Computed values

## VAsO5 (space group P4/nmm, #129)
HSE06+D3 results
remark: without LO-TO splitting
highest-frequency Γ mode without LO–TO splitting: 1135 cm⁻¹

## CaScSb (space group I4/mmm, #139)
LAK results
remark: doubtful: it includes the strain energy of another functional's geometry
formation energy from the elements: -0.81 eV atom⁻¹

## FeCd2Ag (space group P4/mmm, #123), biaxially strained by +3% in the (001) plane, cell otherwise fixed
HSE12s results
magnetic moment: 0.84 μB per atom

## Ti3Ir2PtAl3 (space group P-62m, #189)
BLYP results
N(E) within ~0.2 eV of E_F: 0.344 states/eV per atom

## Si6SnC2Ge3 (space group Fmm2)
DFT (PBEsol) results
average volume per atom: 18.5 Å3/atom

## LiZnAsO4 (space group I-4)
hybrid DFT (HSE06) results
density: 3.855 g/cc
average nearest-neighbour interatomic distance: 1.774 Å
lattice parameter along the a axis: 4.819 Å
lattice constant c: 7.836 Å

## stannite Cu2ZnSiTe4 (space group I-42m)
DFT (PBEsol) results
average volume per atom: 26.0 Å3/atom

## GePb5C2 (space group R3m, #160)
PET-MAD-S 1.6 (machine-learned potential) results
remark: without LO-TO splitting
highest-frequency Γ mode without LO–TO splitting: 642 cm⁻¹

## Ag4Sn2S2Te3Se (space group P1, #1)
DFT (PBEsol) results
formation energy from the elements: -0.13 eV atom⁻¹

## CaZn2P2 (space group P-3m1, #164)
RS-DDH results
computed band gap: 1.36 eV

## HfTiGaC (space group P-3m1, #164)
PET-OMAD-S (machine-learned potential) results
lowest optical-branch frequency at the BZ center (negative for an imaginary mode): 70.11 cm⁻¹

## CaFeOS (space group P21), +1.2% biaxial strain in the (100) plane
hybrid DFT (HSE06) results
average volume per atom: 18.1 Å3/atom
expt.: unstrained CaFeOS (P63mc): volume 17.29 Å³/atom (293 K, diffraction)

## InGa2AlSb2As2 (space group Amm2, #38)
SCAN results
remark: doubtful: it includes the strain energy of another functional's geometry
formation energy from the elements: -0.25 eV atom⁻¹

## wurtzite ZnTe, [0001] axis strained by +4.5%, remaining dimensions unchanged
hybrid DFT (HSE06) results
computed band gap: 1.88 eV
expt.: ZnTe (P63mc): band gap 2.3 eV (nanostructure, micro-photoluminescence of single nanowires at room temperature)

## LiVOsGe (space group F-43m)
hybrid DFT (HSE06) results
remark: doubtful: it includes the strain energy of another functional's geometry
formation energy from the elements: -0.47 eV atom⁻¹

## KMg4P3 (space group R-3m)
PET-MAD-S 1.6 (machine-learned potential) results
compression modulus: 39 GPa